Computed values

Pd5SeTl (P4/mmm, no. 123) was studied in DFT (PBEsol), where its calculated density equals 11.80 g/cc, its mean nearest-neighbour distance equals 2.611 Å, its cell length a equals 4.023 Å, its cell parameter along the c axis equals 7.091 Å and its average Tl-site bond length (12 nearest neighbors) equals 2.854 Å.
SrCaTa2O6 (Imm2) was studied in DFT-LDA, where its calculated density equals 7.891 g/cc, its mean nearest-neighbour distance equals 2.095 Å, its cell length a equals 5.589 Å, its unit-cell edge length b equals 7.845 Å, its cell parameter along the c axis equals 5.621 Å and its average Ta-site bond length (6 nearest neighbors) equals 2.007 Å.
Within DFT (PBEsol), 4H-Ge (P63/mmc, no. 194) (at a pressure of 8 GPa) is found to have a calculated density of 5.819 g/cc, a mean nearest-neighbour distance of 2.375 Å and a smallest separation between any germanium atom and another atom of 2.373 Å. When Ge (Fd-3m) at ambient pressure is measured, the density is 5.323 g/cm³ (at STP).
CdIn2HfO6 (P-6m2) was studied in DFT (r2SCAN), where its calculated density equals 7.390 g/cc, its mean nearest-neighbour distance equals 2.071 Å, its cell length a equals 3.540 Å, its cell parameter along the c axis equals 12.77 Å and its average Hf-site bond length (5 nearest neighbors) equals 2.026 Å.
Al4As2NP (Pmm2, no. 25) was studied in PBE+D3(BJ), where its calculated density equals 3.153 g/cc, its mean nearest-neighbour distance equals 2.123 Å, its cell length a equals 3.717 Å, its unit-cell edge length b equals 6.213 Å, its cell parameter along the c axis equals 6.904 Å and its average distance from the Al site to the atoms in its nearest-neighbour shell equals 2.136 Å.
Hf2Si4TaTi (Pmm2, no. 25) was studied in DFT (PBE), where its calculated density equals 8.790 g/cc, its mean nearest-neighbour distance equals 2.662 Å, its cell length a equals 3.740 Å, its unit-cell edge length b equals 7.606 Å, its cell parameter along the c axis equals 4.637 Å and its average Ta-site bond length (10 nearest neighbors) equals 2.860 Å.
Within DFT (PBEsol), cubic CuO4Rh2 (under uniaxial strain of -0.75% in the [110] direction) is found to have a calculated density of 7.277 g/cc, a mean nearest-neighbour distance of 2.005 Å, a shortest bond length from Rh to its first coordination sphere of 2.030 Å and a maximum first-shell Rh–neighbour separation r_max of 2.032 Å.
Within DFT (PBEsol), Cd3P2 (Pn-3m, no. 224) is found to have a calculated density of 5.752 g/cc, a mean nearest-neighbour distance of 2.655 Å, a cell length a of 6.131 Å and an average Cd-site bond length (4 nearest neighbors) of 2.655 Å. As measured, Cd3P2 (Pn-3m) has a = 6.06 Å (diffraction). As measured, Cd3P2 (tetragonal Zn3P2 type, P42/nmc) has a density of 5.6 g/cm³ (X-ray).
Within DFT (r2SCAN), zinc-blende CdTe (F-43m) (+1.5% biaxial strain in the (001) plane) is found to have a calculated density of 5.601 g/cc, a mean nearest-neighbour distance of 2.849 Å, a shortest bond length from Te to its first coordination sphere of 2.849 Å, a maximum first-shell Te–neighbour separation r_max of 2.849 Å and an out-of-plane strain normal to (001) of -2.064 %. When unstrained CdTe (zincblende, F-43m) is measured, the density is 5.854 g/cm³.
LuNiO4Sc (I4mm, no. 107) was studied in DFT (PBEsol), where its calculated density equals 7.623 g/cc, its mean nearest-neighbour distance equals 1.927 Å, its cell length a equals 3.629 Å, its cell parameter along the c axis equals 11.34 Å and its average distance from the Lu site to the atoms in its nearest-neighbour shell equals 2.057 Å.
Ge4HfNb (F222, no. 22) was studied in DFT (r2SCAN), where its calculated density equals 9.214 g/cc, its mean nearest-neighbour distance equals 2.667 Å, its cell length a equals 5.131 Å, its unit-cell edge length b equals 8.818 Å, its cell parameter along the c axis equals 8.954 Å and its average Hf-site bond length (10 nearest neighbors) equals 2.850 Å.
Within DFT (r2SCAN), rock-salt InN (Fm-3m, no. 225) is found to have a calculated density of 8.470 g/cc, a mean nearest-neighbour distance of 2.329 Å, a cell length a of 4.657 Å and an average In-site bond length (6 nearest neighbors) of 2.329 Å. Experiment gives InN (hexagonal, P63mc) a density of 6.88 g/cm³ (298 K).
Within rev-vdW-DF2, BInN2 (Cmm2, no. 35) is found to have a calculated density of 4.524 g/cc, a mean nearest-neighbour distance of 1.599 Å, a cell length a of 2.883 Å, a unit-cell edge length b of 7.104 Å, a cell parameter along the c axis of 5.507 Å and an average In-site bond length (3 nearest neighbors) of 2.019 Å.
Within DFT (PBEsol), cubic PbTiO3 (Pm-3m) (started as Pm-3m) is found to have a calculated density of 8.345 g/cc, a mean nearest-neighbour distance of 2.123 Å, a cell length a of 3.921 Å and a smallest separation between any lead atom and another atom of 2.773 Å. As measured, PbTiO3 (Pm-3m) has a = 3.961 Å (cubic perovskite). As measured, PbTiO3 (tetragonal, P4mm) has a density of 7.95 g/cm³ (single crystal, 293 K).
Within DFT (PBEsol), LuNbO4 (P-4m2) is found to have a calculated density of 8.327 g/cc, a mean nearest-neighbour distance of 2.060 Å, a cell length a of 3.530 Å, a cell parameter along the c axis of 5.310 Å and an average Lu-site bond length (4 nearest neighbors) of 2.127 Å.
Within DFT (PBE), LuTaO4 (P-4m2) is found to have a calculated density of 10.11 g/cc, a mean nearest-neighbour distance of 2.085 Å, a cell length a of 3.575 Å, a cell parameter along the c axis of 5.398 Å and an average Lu-site bond length (4 nearest neighbors) of 2.154 Å. In experiments on LuTaO4 (phase not stated), the density is 9.75 g/cm³.
Within DFT (PBE), half-Heusler PtSbSc is found to have a calculated density of 9.204 g/cc, a mean nearest-neighbour distance of 2.768 Å, a cell length a of 6.391 Å and an average Pt-site bond length (8 nearest neighbors) of 2.768 Å. Experiment gives PtSbSc (F-43m) a = 6.312 Å (powder).
B3Ga2N4P (R3m, no. 160) was studied in PBE+D3(BJ), where its calculated density equals 4.706 g/cc, its mean nearest-neighbour distance equals 1.706 Å, its cell length a equals 2.689 Å, its cell parameter along the c axis equals 43.77 Å and its average distance from the Ga site to the atoms in its nearest-neighbour shell equals 1.884 Å.
Within DFT (PBE), ordered Hf0.25Zr0.75Si (Pmm2, no. 25) is found to have a calculated density of 6.443 g/cc, a mean nearest-neighbour distance of 2.724 Å, a cell length a of 3.920 Å, a unit-cell edge length b of 7.547 Å, a cell parameter along the c axis of 4.917 Å and an average Zr-site bond length (12 nearest neighbors) of 2.993 Å.
Al5PAs3Sb (R3m) was studied in DFT (PBEsol), where its calculated density equals 3.618 g/cc, its mean nearest-neighbour distance equals 2.450 Å, its cell length a equals 4.049 Å, its cell parameter along the c axis equals 49.70 Å and its average Al-site bond length (4 nearest neighbors) equals 2.483 Å.
TiW (R-3m, no. 166) was studied in DFT (PBE), where its calculated density equals 11.57 g/cc, its mean nearest-neighbour distance equals 2.854 Å, its cell length a equals 2.854 Å, its cell parameter along the c axis equals 14.14 Å and its smallest separation between any tungsten atom and another atom equals 2.854 Å.
Within DFT (PBEsol), LuAsO4 (I41/amd) is found to have a calculated density of 7.010 g/cc, a mean nearest-neighbour distance of 1.793 Å, a cell length a of 6.920 Å, a cell parameter along the c axis of 6.210 Å and an average As-site bond length (4 nearest neighbors) of 1.707 Å. When LuAsO4 (I41/amd) is measured, a = 6.949, c = 6.23 Å (diffraction).
Within rVV10, Pb5C4Ge (P3m1) is found to have a calculated density of 8.614 g/cc, a mean nearest-neighbour distance of 2.393 Å, a cell length a of 3.898 Å, a cell parameter along the c axis of 16.95 Å and an average distance from the Pb site to the atoms in its nearest-neighbour shell of 2.368 Å.
Within DFT (PBE), ordered SrZr0.5Ti0.5O3 (Amm2, no. 38) is found to have a calculated density of 5.077 g/cc, a mean nearest-neighbour distance of 2.130 Å, a cell length a of 4.074 Å, a unit-cell edge length b of 8.090 Å, a cell parameter along the c axis of 8.145 Å and an average Sr-site bond length (8 nearest neighbors) of 2.815 Å.
Within DFT (PBEsol), Rh (Fm-3m) is found to have a calculated density of 12.54 g/cc, a mean nearest-neighbour distance of 2.681 Å, a cell length a of 3.792 Å and an average Rh-site bond length (12 nearest neighbors) of 2.681 Å. In experiments on it, the density is 12.41 g/cm³ (wrought metal) and a = 3.796 Å (fcc, 293 K).
Within DFT (r2SCAN), Au3Ca (I4/mmm, no. 139) is found to have a calculated density of 13.21 g/cc, a mean nearest-neighbour distance of 3.012 Å, a cell length a of 4.375 Å, a cell parameter along the c axis of 8.284 Å and an average Au-site bond length (12 nearest neighbors) of 3.039 Å.
Fe2GaSi (P-6m2, no. 187) was studied in DFT (PBEsol), where its calculated density equals 6.515 g/cc, its mean nearest-neighbour distance equals 2.381 Å, its cell length a equals 4.897 Å, its cell parameter along the c axis equals 7.713 Å and its average Ga-site bond length (6 nearest neighbors) equals 2.443 Å.
Cr3Ga (Pm-3n, no. 223) was studied in DFT (PBEsol), where its calculated density equals 7.982 g/cc, its mean nearest-neighbour distance equals 2.340 Å, its cell length a equals 4.545 Å and its average Cr-site bond length (14 nearest neighbors) equals 2.641 Å. Experimentally, it has a = 4.645 Å (Cr3Si type).
Within DFT (PBE), CSiSn2 (P3m1, no. 156) is found to have a calculated density of 5.268 g/cc, a mean nearest-neighbour distance of 2.328 Å, a cell length a of 3.913 Å, a cell parameter along the c axis of 6.599 Å and an average C-site bond length (4 nearest neighbors) of 2.316 Å.
ZrSiO4 (P2) was studied in DFT (PBEsol), where its calculated density equals 3.007 g/cc, its mean nearest-neighbour distance equals 1.715 Å, its cell length a equals 5.605 Å, its unit-cell edge length b equals 5.799 Å, its cell parameter along the c axis equals 9.470 Å and its conventional unit cell angle β equals 99.44 deg. Measurements on ZrSiO4 (zircon, I41/amd) find a density of 4670 kg/m³.
Within DFT (PBEsol), Sc2AlGaSb4 (P3m1) is found to have a calculated density of 4.364 g/cc, a mean nearest-neighbour distance of 2.708 Å, a cell length a of 4.422 Å, a cell parameter along the c axis of 45.41 Å and an average Sb-site bond length (4 nearest neighbors) of 2.754 Å.
Within DFT (PBE), Sc2ZnSe4 (Fd-3m) is found to have a calculated density of 4.617 g/cc, a mean nearest-neighbour distance of 2.555 Å, a cell length a of 11.07 Å and an average Zn-site bond length (4 nearest neighbors) of 2.492 Å. In the lab, it shows a = 10.942 Å (powder XRD).